DFT results

r²SCAN+D3(BJ) gives epsilon-InSe (space group P-6m2) (+1.2% uniaxial strain along [11-20]) an elastic strain energy of 0.756 meV atom⁻¹ and a uniaxial stress (+ tensile, − compressive) of 0.690 GPa.

PBEsol+DMFT gives Ir3Co4 (space group Immm) (at 3 GPa) a largest paramagnetic-state d-shell local moment at long times of 0.457 Bohr magnetons, a largest instantaneous d-electron local moment of 1.553 Bohr magnetons and a quasiparticle mass renormalization of 1.587.

rev-vdW-DF2 predicts that ordered PtSnMo0.5W0.5S6 (space group C2) has a computed band gap of 0.3 eV.

BEEF-vdW gives AgTiGe2 (space group P4/nmm) an E_form of -0.2 eV atom⁻¹.

LDA gives C12H8AgN5O3 (space group C2) (at 1.5 GPa) an orientationally averaged effective hole mass (harmonic average) of 3.289 m₀.

HSE06 predicts that ZrMnY2S6 (space group R3) (-1.6% biaxial strain in the (10-10) plane) has a total magnetic moment per atom of 0.5 μ_B/atom.

HSE06+D3(BJ) predicts that ReTa2S4Se2 (space group P3m1) has an electronic DOS in a window of about ±0.2 eV centered on the Fermi energy of 0.400 states/eV per atom, a spin polarisation of the electronic states near the Fermi level of 0.09 % and a largest atomic spin magnetic moment of 0.831 Bohr magnetons.

RPA@r²SCAN gives WTi2B2 (space group P4/mbm) (remark: doubtful: it includes the strain energy of another functional's geometry) an E_form of -0.6 eV atom⁻¹.

r2SCAN gives Fe2Hf (space group Fd-3m) an E_form of -0.3 eV atom⁻¹.

PBEsol predicts that half-Heusler CoVGe has a transverse sound velocity vt of the polycrystalline aggregate of 3.568 km/s and a ΘD (elastic) of 498.2 K.

rVV10 predicts that nevskite (BiSe) (space group P-3m1) (-0.75% uniaxial strain along [1-100]) has an elastic strain energy of 0.156 meV atom⁻¹ and a uniaxial stress (+ tensile, − compressive) of -0.318 GPa.

PET-OMat-S (machine-learned potential) predicts that Fe2Co3Ga (space group C2/m) has a cell volume per atom of 12 Å3/atom.

PBEsol predicts that Nb3Cr (space group C2/m) has a computed band gap of 0.0 eV.

r2SCAN gives Co3Ir3W2 (space group P-6m2) a volumetric mass density of 17.44 g/cm^3, a mean nearest-neighbour (NN) spacing of 2.634 Å, an a-axis lattice constant of 5.375 Å, a c of 4.266 Å and a mean W-site bond distance (CN = 12) of 2.664 Å.

PBEsol gives LiK2P (space group Cmcm) an E_form of -0.4 eV atom⁻¹.

PET-MAD-S 1.6 (machine-learned potential) predicts that Ni3PdTi2HfP4 (space group Pm) (+2% biaxial strain in the (001) plane) has an elastic strain energy of 9.191 meV atom⁻¹ and an average in-plane stress (σxx + σyy)/2 (tensile > 0) of 5.028 GPa.

In experiments on SnO2 (P42/mnm), the Poisson's ratio is 0.29 (single crystal, Voigt-Reuss-Hill average of ultrasonic elastic constants) and the Debye temperature is 570 K. In experiments on SnO2 (rutile, P42/mnm), the longitudinal speed of sound is 7.02 km/s and the transverse speed of sound is 3.75 km/s (polycrystal). BEEF-vdW predicts that SnO2 (space group I-42d) has an elastic stiffness coefficient c33 of 15.34 GPa, an elastic stiffness coefficient c44 of 5.28 GPa, a Poisson's ratio (Hill) of 0.336, a longitudinal wave velocity of the polycrystalline aggregate of 2.450 km/s, a transverse sound velocity vt of the polycrystalline aggregate of 1.219 km/s and a ΘD (elastic) of 143.9 K.

HSE06+D3 predicts that C10H18 (space group P21/c) (at 2 GPa) has a computed band gap of 7.8 eV.

SOGGA11 gives Zr2N2Te (space group Immm) (+2% biaxial strain in the (001) plane) a photon energy at which the absorption coefficient reaches 10 μm⁻¹ of 2.333 eV, a reflectance (589 nm) of 35.10 %, an index of refraction n for 589 nm light of 3.890, an Im(ñ) at 589 nm of 0.253, an index of refraction n for 193 nm light of 2.199 and an Im(ñ) at 193 nm of 1.717.

RPA@r²SCAN gives IrGe (space group F-43m) an energy difference ΔE with respect to the Pnma phase of 621.1 meV atom⁻¹.

r2SCAN gives HfTiRh6 (space group P4/mmm) (-2.4% biaxial strain in the (001) plane) an electronic DOS in a window of about ±0.2 eV centered on the Fermi energy of 0.862 states/eV per atom and an average in-plane stress (σxx + σyy)/2 (tensile > 0) of -9.537 GPa.

r2SCAN predicts that ordered TaMo0.75W0.25 (space group P4/mmm) has a volumetric mass density of 14.84 g/cm^3, a mean nearest-neighbour (NN) spacing of 2.788 Å, an a-axis lattice constant of 3.221 Å, a c of 12.89 Å and a mean Mo-site bond distance (CN = 8) of 2.788 Å.

r2SCAN predicts that Ba3ScTi2O9 (space group P-3m1) (on the lattice of Ba3ScMn2O9) has an electronic DOS in a window of about ±0.4 eV centered on the Fermi energy of 0.553 states/eV per atom.

PBEsol predicts that Ir2Ga5 (space group C2/c) (-1% uniaxial strain along [010]) has an electronic DOS in a window of about ±0.4 eV centered on the Fermi energy of 0.193 states/eV per atom, an elastic strain energy of 0.905 meV atom⁻¹ and a uniaxial stress (+ tensile, − compressive) of -1.797 GPa.

MS1 predicts that ScNaTe2 (space group R-3m) has a me* of 0.62 m₀.

r²SCANh gives GaScB2N4 (space group I-4m2) a computed band gap of 1.7 eV.

PET-OMat-S (machine-learned potential) predicts that Ca2Rh3P (space group R-3m) has a cell volume per atom of 17 Å3/atom.

HSE06+D3(BJ) gives C14H14N4O6 (space group P-1) (at 3 GPa) a computed minimum vertical band gap of 3.542 eV.

r²SCAN+D3(BJ) gives Pt3V2S4Se6 (space group P3m1) (-1.5% biaxial strain in the (0001) plane) an a-axis lattice constant of 3.529 Å, a c of 27.76 Å, a volumetric mass density of 7.149 g/cm^3, a mean nearest-neighbour (NN) spacing of 2.446 Å, a smallest first-neighbour distance of platinum of 2.392 Å and a distance from Pt to its farthest first-shell neighbor of 2.484 Å.

PBEsol gives Cd3Be2Te5 (space group Imm2) a transverse sound velocity vt of the polycrystalline aggregate of 1.887 km/s and a ΘD (elastic) of 205.1 K.

HSE06 predicts that AuCa2O2Cl (space group R-3m) (+2% biaxial strain in the (0001) plane, other dimensions held) has a me* of 0.55 m₀.

LMBJ predicts that CoAuNa2O4 (space group Pm) (at 8 GPa) has a largest atomic spin magnetic moment of 1.946 Bohr magnetons.